As measured, unstrained GaN (P63mc) has a density of 6.1 g/cm³ (298 K). As measured, unstrained GaN (hexagonal, P63mc) has a = 3.19, c = 5.18 Å. Within GGA-PBEsol, GaN (+1.6% (11-20) biaxial strain) is found to have a cell length a of 3.213 Å, a cell length c of 5.269 Å, a calculated density of 5.979 g/cc, an average nearest-neighbour interatomic distance of 1.955 Å, a shortest bond length from N to its first coordination sphere of 1.955 Å and a maximum first-shell bond length around nitrogen of 1.974 Å.
Measurements on unstrained KLiSe (P4/nmm) find a = 4.517, c = 7.241 Å (Guinier X-ray powder diffraction). Within GGA-PBEsol, KLiSe [P4/nmm] (+0.75% (110) biaxial strain) is found to have a cell length a of 4.466 Å, a cell length c of 7.241 Å, a calculated density of 2.874 g/cc, an average nearest-neighbour interatomic distance of 2.863 Å, a shortest bond length from K to its first coordination sphere of 3.311 Å and a maximum first-shell bond length around potassium of 3.380 Å.
In the lab, IrO2 (rutile, P42/mnm) at ambient pressure shows a = 4.49, c = 3.14 Å. In the lab, IrO2 (tetragonal, P42/mnm) at ambient pressure shows a density of 11.7 g/cm³ (298 K). Within GGA-PBEsol, IrO2 [P42/mnm] (at 1.5 GPa) is found to have a cell length a of 4.462 Å, a cell length c of 3.151 Å, a calculated density of 11.87 g/cc, an average nearest-neighbour interatomic distance of 1.949 Å, a shortest bond length from O to its first coordination sphere of 1.949 Å and a maximum first-shell bond length around oxygen of 1.984 Å.
ZnSiN2 [R3m] (+4.5% (11-20) biaxial strain) was studied in GGA-PBEsol, where its cell length a equals 3.143 Å, its cell length c equals 16.17 Å, its calculated density equals 4.530 g/cc, its average nearest-neighbour interatomic distance equals 1.795 Å, its shortest bond length from N to its first coordination sphere equals 1.676 Å and its maximum first-shell bond length around nitrogen equals 2.248 Å.
Within GGA-PBEsol, InB3N4 [P-43m] is found to have a cell length a of 3.994 Å, a calculated density of 5.297 g/cc, an average nearest-neighbour interatomic distance of 1.703 Å, a shortest bond length from In to its first coordination sphere of 1.962 Å and a maximum first-shell bond length around indium of 1.962 Å.
Measurements on BN (P-6m2) find a = 2.504, c = 6.661 Å (α, hexagonal). Measurements on BN (hexagonal B12) find a density of 2.25 g/cm³ (X-ray density). Within rev-vdW-DF2, BN [P-6m2] is found to have a cell length a of 2.512 Å, a cell length c of 6.518 Å, a calculated density of 2.313 g/cc, an average nearest-neighbour interatomic distance of 1.450 Å, a shortest bond length from B to its first coordination sphere of 1.450 Å and a maximum first-shell bond length around boron of 1.450 Å.
Measurements on PtSb2 (Pa-3) find a = 6.44 Å and a density of 10.964 g/cm³ (300 K). Within GGA-PBEsol, pyrite-type PtSb2 is found to have a cell length a of 6.459 Å, a calculated density of 10.81 g/cc and an average nearest-neighbour interatomic distance of 2.676 Å.
When CdBr2 (R-3m) is measured, a = 3.95 Å and the density is 5.19 g/cm³ (298 K). Within r2SCAN+D3(BJ), CdCl2-type CdBr2 is found to have a cell length a of 3.992 Å, a cell length c of 18.87 Å, a calculated density of 5.208 g/cc and an average nearest-neighbour interatomic distance of 2.787 Å.
Within r²SCAN, WSiC2 [R3m] is found to have a cell length a of 3.100 Å, a cell length c of 16.75 Å, a calculated density of 8.432 g/cc and an average nearest-neighbour interatomic distance of 1.930 Å.
Measurements on Cs2SnCl6 (Fm-3m) find a = 10.35 Å (K2PtCl6 type). vacancy-ordered double perovskite Cs2SnCl6 was studied in r²SCAN, where its cell length a equals 10.46 Å, its calculated density equals 3.470 g/cc, its average nearest-neighbour interatomic distance equals 2.731 Å, its shortest bond length from Cs to its first coordination sphere equals 3.700 Å and its maximum first-shell bond length around cesium equals 3.700 Å.
In experiments on NbC (Fm-3m), a = 4.461 Å (γ, fcc (rock-salt)) and the density is 7.82 g/cm³ (cubic, 298 K). Within GGA-PBEsol, rock-salt NbC [Fm-3m] is found to have a cell length a of 4.448 Å, a calculated density of 7.919 g/cc, an average nearest-neighbour interatomic distance of 2.224 Å and an average distance from Nb to its 6 nearest neighbors of 2.224 Å.
When RbO3Cl (R3m) is measured, a = 6.089, c = 8.174 Å (298 K, X-ray powder diffraction) and the density is 3.19 g/cm³ (298 K). Within GGA-PBEsol, RbO3Cl [R3m] is found to have a cell length a of 6.009 Å, a cell length c of 8.283 Å, a calculated density of 3.249 g/cc and an average nearest-neighbour interatomic distance of 1.807 Å.
Within GGA-PBEsol, ordered CdS0.5Te0.5 [P-4m2] is found to have a cell length a of 4.371 Å, a cell length c of 6.136 Å, a calculated density of 5.445 g/cc and an average nearest-neighbour interatomic distance of 2.621 Å.
In experiments on CuBr (γ, F-43m) at ambient pressure, the density is 5.26 g/cm³ (X-ray density). In experiments on CuBr (γ, cubic, F-43m) at ambient pressure, a = 5.69 Å. γ-CuBr [F-43m] (at 1.5 GPa) was studied in GGA-PBEsol, where its cell length a equals 5.542 Å, its calculated density equals 5.598 g/cc, its average nearest-neighbour interatomic distance equals 2.400 Å, its shortest bond length from Cu to its first coordination sphere equals 2.400 Å, its maximum first-shell bond length around copper equals 2.400 Å and its volumetric strain equals -2.495 %.
In the lab, BeS (F-43m) shows a = 4.862 Å (zinc blende) and a density of 2.36 g/cm³ (ZnS type). Within GGA-PBEsol, B3 BeS is found to have a cell length a of 4.851 Å, a calculated density of 2.390 g/cc, an average nearest-neighbour interatomic distance of 2.100 Å, a shortest bond length from Be to its first coordination sphere of 2.100 Å and a maximum first-shell bond length around beryllium of 2.100 Å.
When BaSe (Fm-3m) is measured, a = 6.59 Å (rock salt) and the density is 5.02 g/cm³ (B1). Within GGA-PBEsol, rock-salt BaSe [Fm-3m] is found to have a cell length a of 6.557 Å, a calculated density of 5.096 g/cc and an average nearest-neighbour interatomic distance of 3.279 Å.
Within GGA-PBEsol, ordered Hf0.5Zr0.5C [P4/mmm] is found to have a cell length a of 3.280 Å, a cell length c of 4.637 Å, a calculated density of 9.778 g/cc and an average nearest-neighbour interatomic distance of 2.319 Å.
Experiment gives Ba (Im-3m) at ambient pressure a density of 3.62 g/cm³ (298 K). Experiment gives Ba (bcc, Im-3m) at ambient pressure a = 5.01 Å (298 K). Ba [Im-3m] (at 1.5 gigapascals) was studied in GGA-PBEsol, where its cell length a equals 4.673 Å, its calculated density equals 4.468 g/cc, its average nearest-neighbour interatomic distance equals 4.047 Å, its shortest bond length from Ba to its first coordination sphere equals 4.047 Å, its maximum first-shell bond length around barium equals 4.047 Å and its volumetric strain equals -12.08 %.
Measurements on unstrained LaAl2Ge2 (P-3m1) find a = 4.297, c = 7.013 Å (powder, X-ray diffraction). LaAl2Ge2 [P-3m1] (ε_[0001] = -1%, uniaxial) was studied in GGA-PBEsol, where its cell length a equals 4.297 Å, its cell length c equals 6.862 Å, its calculated density equals 5.117 g/cc, its average nearest-neighbour interatomic distance equals 2.660 Å, its shortest bond length from La to its first coordination sphere equals 3.089 Å and its maximum first-shell bond length around lanthanum equals 3.089 Å.
As measured, ZrC (Fm-3m) has a = 4.7 Å and a density of 6.63 g/cm³ (NaCl type, theoretical density). rock-salt ZrC [Fm-3m] was studied in GGA-PBEsol, where its cell length a equals 4.669 Å, its calculated density equals 6.738 g/cc, its average nearest-neighbour interatomic distance equals 2.334 Å, its shortest bond length from Zr to its first coordination sphere equals 2.334 Å and its maximum first-shell bond length around zirconium equals 2.334 Å.
In experiments on KBiS2 (R-3m), a = 4.13, c = 22.095 Å (293 K, synchrotron powder diffraction). Within GGA-PBEsol, KBiS2 [R-3m] is found to have a cell length a of 4.089 Å, a cell length c of 22.03 Å, a calculated density of 4.875 g/cc and an average nearest-neighbour interatomic distance of 2.916 Å.
Within GGA-PBEsol, Ti3W3Al2 [R32] is found to have a cell length a of 7.086 Å, a cell length c of 8.537 Å, a calculated density of 10.05 g/cc and an average nearest-neighbour interatomic distance of 2.553 Å.
Experiment gives NbB2 (P6/mmm) a = 3.089, c = 3.3 Å (ε, AlB2 type) and a density of 7 g/cm³ (ε, hexagonal, theoretical density from lattice). Within r²SCAN, AlB2-type NbB2 [P6/mmm] is found to have a cell length a of 3.102 Å, a cell length c of 3.323 Å, a calculated density of 6.867 g/cc and an average nearest-neighbour interatomic distance of 2.008 Å.
In the lab, ZrAg (P4/nmm) shows a = 3.471, c = 6.603 Å (B11). γ-CuTi-type ZrAg was studied in GGA-PBEsol, where its cell length a equals 3.446 Å, its cell length c equals 6.526 Å, its calculated density equals 8.532 g/cc, its average nearest-neighbour interatomic distance equals 2.878 Å, its shortest bond length from Zr to its first coordination sphere equals 2.904 Å and its maximum first-shell bond length around zirconium equals 3.464 Å.
Experimentally, HfRh3 (Pm-3m) has a = 3.916 Å (Cu3Au type). Within GGA-PBEsol, Cu3Au-type HfRh3 is found to have a cell length a of 3.894 Å, a calculated density of 13.70 g/cc, an average nearest-neighbour interatomic distance of 2.754 Å, a shortest bond length from Rh to its first coordination sphere of 2.754 Å and a maximum first-shell bond length around rhodium of 2.754 Å.
As measured, TiB2 (P6/mmm) has a = 3.028, c = 3.228 Å and a density of 4.5 g/cm³ (hexagonal, hP3). Within GGA-PBEsol, AlB2-type TiB2 is found to have a cell length a of 3.018 Å, a cell length c of 3.184 Å, a calculated density of 4.593 g/cc, an average nearest-neighbour interatomic distance of 1.948 Å and an average distance from Ti to its 12 nearest neighbors of 2.360 Å.
In experiments on Li2S (cubic, Fm-3m) at ambient pressure, the density is 1.64 g/cm³ (298 K). In experiments on Li2S (fluorite, Fm-3m) at ambient pressure, a = 5.71 Å (X-ray diffraction). antifluorite Li2S (at 10 gigapascals) was studied in GGA-PBEsol, where its cell length a equals 5.342 Å, its calculated density equals 2.002 g/cc, its average nearest-neighbour interatomic distance equals 2.313 Å, its shortest bond length from Li to its first coordination sphere equals 2.313 Å, its maximum first-shell bond length around lithium equals 2.313 Å and its volumetric strain equals -15.71 %.
Within GGA-PBEsol, CuAu-ordered Ga0.5Al0.5N (+2.4% (001) biaxial strain) is found to have a cell length a of 3.218 Å, a cell length c of 4.301 Å, a calculated density of 4.651 g/cc, an average nearest-neighbour interatomic distance of 1.922 Å, a shortest bond length from Ga to its first coordination sphere of 1.962 Å and a maximum first-shell bond length around gallium of 1.962 Å.
When LiPdAl2 (Fm-3m) is measured, a = 6.046 Å (diffraction). Within GGA-PBEsol, LiPdAl2 [Fm-3m] is found to have a cell length a of 6.048 Å, a calculated density of 5.024 g/cc and an average nearest-neighbour interatomic distance of 2.619 Å.
Experiment gives CdS (P63mc) a = 4.137 Å (hexagonal) and a density of 4.8 g/cm³ (Ag-activated scintillator). wurtzite CdS [P63mc] was studied in GGA-PBEsol, where its cell length a equals 4.118 Å, its cell length c equals 6.703 Å, its calculated density equals 4.874 g/cc, its average nearest-neighbour interatomic distance equals 2.518 Å and its shortest Cd nearest-neighbor distance equals 2.518 Å.
Within GGA-PBEsol, ZrPtGe [F-43m] (at 6 gigapascals) is found to have a cell length a of 6.057 Å, a calculated density of 10.73 g/cc, an average nearest-neighbour interatomic distance of 2.623 Å, a shortest bond length from Zr to its first coordination sphere of 2.623 Å, a maximum first-shell bond length around zirconium of 2.623 Å and a volumetric strain of -3.414 %.
Experimentally, Sn (I41/amd) has a = 5.832, c = 3.181 Å (white tin, tetragonal) and a density of 7290 kg/m³ (β (white), 293 K). Within GGA-PBEsol, beta-Sn [I41/amd] is found to have a cell length a of 5.825 Å, a cell length c of 3.167 Å, a calculated density of 7.337 g/cc, an average nearest-neighbour interatomic distance of 3.018 Å, a shortest bond length from Sn to its first coordination sphere of 3.018 Å and a maximum first-shell bond length around tin of 3.167 Å.